{"compound": "Fe₆AgSn₄", "space_group": "R3̄m", "method": "DFT (PBEsol)", "atomic volume [Å³/atom]": 15.3}
{"compound": "Na₂Ni₃VO₈", "space_group": "Pc", "method": "r2SCAN meta-GGA", "largest on-site spin moment [μ_B]": 0.880}
{"compound": "InAl₂BSb₄", "space_group": "P3m1", "method": "DFT (PBE)", "atomic volume [Å³/atom]": 28.7}
{"compound": "CdZn3", "space_group": "Pmm2", "system": "-0.8% uniaxial strain along [010]", "method": "MACE-MPA-0 (machine-learned potential)", "energy difference ΔE with respect to the unstrained lattice [meV per atom]": 0.113, "axial stress under uniaxial loading (tensile positive) [GPa]": -0.275}
{"compound": "Cu₂AuBi", "space_group": "F4̄3m", "method": "r2SCAN meta-GGA", "atomic volume [Å³/atom]": 17.9}
{"compound": "BaCaZr2O6", "space_group": "Amm2", "method": "SevenNet-0 (machine-learned potential)", "atomic volume [Å³/atom]": 15.1}
{"compound": "Co₂Br₃I", "space_group": "P6̄m2", "method": "SevenNet-0 (machine-learned potential)", "VRH shear modulus G [GPa]": 8.64, "Young's modulus (Voigt–Reuss–Hill average) [GPa]": 23.68, "elastic stiffness coefficient c11 [GPa]": 33.79, "elastic stiffness coefficient c12 [GPa]": 31.47, "elastic stiffness coefficient c13 [GPa]": 15.97, "elastic stiffness coefficient c33 [GPa]": 89.09}
{"compound": "Sc6TiTe2", "space_group": "P-62m", "method": "DFT (PBEsol)", "atomic volume [Å³/atom]": 22.4}
{"compound": "Ba₂CuWO₆", "space_group": "Fm3̄m", "system": "+3.6% shear strain between [110] and [001]", "method": "DFT (PBEsol)", "DOS spin polarization near EF [%]": -86.08, "shearing stress [GPa]": 2.913}
{"compound": "MoTiV2O8", "space_group": "Cm", "method": "HSE06 hybrid DFT", "magnetic moment per atom [μB per atom]": 0.33}
{"compound": "NbSi5C3Ge3", "space_group": "P3m1", "method": "rSCAN", "density of electronic states g(E) within roughly 0.4 eV on either side of the Fermi level [states/eV per atom]": 0.263}
{"compound": "potassium niobate (KNbO₃)", "space_group": "P4mm", "method": "DFT (PBE)", "total-energy difference E − E_Amm2 [meV per atom]": 2.15}
{"compound": "LiInO2", "space_group": "P63/mmc", "method": "DFT (PBE)", "remark": "without LO-TO splitting", "highest phonon wavenumber at q = 0 (without LO–TO splitting) [cm⁻¹]": 887}
{"compound": "TiV₃O₈", "space_group": "P2/m", "system": "at 10 GPa", "method": "vdW-DF-C09", "density of electronic states g(E) within roughly 0.4 eV on either side of the Fermi level [states/eV per atom]": 0.464, "DOS spin polarization near EF [%]": 77.72, "largest on-site spin moment [μ_B]": 1.127}
{"compound": "hcp Ru", "space_group": "P63/mmc", "method": "revPBE", "atomic volume [Å³/atom]": 13.9, "observed": "volume = 13.57 Å³/atom (diffraction)"}
{"compound": "dhcp lanthanum", "system": "started as P63/mmc", "method": "DFT (PBEsol)", "density of electronic states g(E) within roughly 0.2 eV on either side of the Fermi level [states/eV per atom]": 1.570, "VRH shear modulus G [GPa]": 19.37, "Young's modulus (Voigt–Reuss–Hill average) [GPa]": 46.80, "elastic stiffness coefficient c11 [GPa]": 55.90, "elastic stiffness coefficient c12 [GPa]": 16.51, "elastic stiffness coefficient c13 [GPa]": 8.19, "observed": "shear modulus = 14.9 GPa (dhcp), Young's modulus = 38 GPa (dhcp)"}
{"compound": "ZrNb₂N₃", "space_group": "Immm", "system": "+1.2% biaxial strain in the (100) plane", "method": "BLYP", "computed band gap Eg [eV]": 0.00}
{"compound": "O3-sodium cobalt oxide", "space_group": "R3̄m", "method": "HSE06 hybrid DFT", "computed band gap Eg [eV]": 4.05}
{"compound": "CsLiTa₂O₆", "space_group": "R3m", "method": "MACE-MPA-0 (machine-learned potential)", "bulk modulus K [GPa]": 110}
{"compound": "Sn2CGe", "space_group": "P-4m2", "method": "PET-OMAD-S (machine-learned potential)", "lowest zone-center optical phonon frequency (negative if imaginary) [cm⁻¹]": 80.01}
{"compound": "ZrNbMo₂N₄", "space_group": "P2/m", "system": "-0.75% biaxial strain in the (001) plane", "method": "r2SCAN meta-GGA", "atomic volume [Å³/atom]": 10.6}
{"compound": "ZrSn₃S₈", "space_group": "R3̄m", "method": "AM05", "atomic volume [Å³/atom]": 23.5}
{"compound": "ScSbSeTe₂", "space_group": "R3m", "system": "-1% biaxial strain in the (0001) plane", "method": "PBE+D3(BJ)", "energy difference ΔE with respect to the unstrained lattice [meV per atom]": 1.560, "mean in-plane normal stress in the tension-positive convention [GPa]": -0.885}
{"compound": "HfSTe", "system": "atomically thin sheet", "method": "WC", "remark": "doubtful", "density of electronic states g(E) within roughly 0.2 eV on either side of the Fermi level [states/eV per atom]": 0.195}